crystal, space group, system, experiment, functional, remark, result
BeAgAuGeS4, I-4, -, -, SG4, -, mh* (harmonic average over directions) 0.228 mₑ
beta-Mg2Si, -, "under uniaxial strain of +2.4% in the [001] direction, other dimensions fixed", unstrained Mg2Si (Fm-3m): band gap = 0.77 eV (extrapolated to 0 K), mTASK, -, calculated energy band gap 0.8 eV
As3 Cd2 P1 Pb1 Si1, "P1, #1", -, -, r²SCAN, -, maximum zone-centre phonon frequency ω_max of the modelled cell 431.8 cm⁻¹
K1 Rh1 Se2, "R3m, #160", "under biaxial strain of +3% in the (0001) plane, other dimensions fixed", -, r²SCAN, -, calculated energy band gap 1.0 eV
Ba3Sr3SSe3Te2, Cm, -, -, PBEsol, -, mh* (harmonic average over directions) 0.431 mₑ; VRH shear modulus G 23.55 GPa; isotropic Young's modulus in the Voigt–Reuss–Hill (VRH) scheme 59.04 GPa; maximum zone-centre phonon frequency ω_max of the modelled cell 183.7 cm⁻¹; formation energy referenced to the C2/m phases of Ba6SSe3Te2 and Sr6SSe3Te2 3.879 meV atom⁻¹; Poisson's ratio (Voigt–Reuss–Hill average) 0.253
As3 Ge2 Mg2 P1, "C2, #5", -, -, r²SCAN, -, lattice constant a 12.42 angstrom; b-axis length 5.932 angstrom; unit-cell parameter c 5.891 angstrom; ρ_calc 3.893 g cm⁻³; mean nearest-neighbour distance 2.428 angstrom; β (conventional cell) 117.9 deg
Cu2 Ga2 S1 Te3, "C2, #5", "under biaxial strain of +2% in the (001) plane, other dimensions fixed", -, PET-MAD-S 1.6 (machine-learned potential), without LO-TO splitting, top zone-centre optical mode 270 cm⁻¹
Ti3Co2Cu, P4/mmm, +3% biaxial strain in the (001) plane, -, r²SCAN, doubtful, lowest optical phonon frequency at Γ (imaginary shown as negative) 114.3 cm⁻¹
MoGaN2, P3m1, -, -, LAK, -, cell volume per atom 12 Å³/atom
Mn2 P1 Si1 Y1, "I4mm, #107", -, -, MACE-MPA-0 (machine-learned potential), -, elastic constant C44 80.62 GPa; Poisson's ratio (Voigt–Reuss–Hill average) 0.245; longitudinal wave speed cL in a polycrystal 6.233 km/s; shear sound speed (polycrystalline) 3.620 km/s; ΘD (elastic) 485.5 K
N4 Si1 Sn1 Zn2, "I-4, #82", -, -, PBEsol, -, calculated energy band gap 1.4 eV
NaHf2N3, P-3m1, -, -, r²SCAN, -, average high-frequency dielectric constant 6.777; directionally averaged long-wavelength refractive index 2.603; signed birefringence (nε − nω) -0.687